{"formula": "SnTiS2Se2", "sg": "P3m1", "case": "+1% biaxial strain in the (0001) plane", "xc": "GW (G0W0 from PBE)", "theoretical minimum direct band gap [eV]": 1.272}
{"formula": "InGaP2", "sg": "Pmn21", "xc": "PBEsol0", "theoretical minimum direct band gap [eV]": 2.407, "observed": "InGaP2 (alloy, F-43m): band gap 1.9 eV (295 K)"}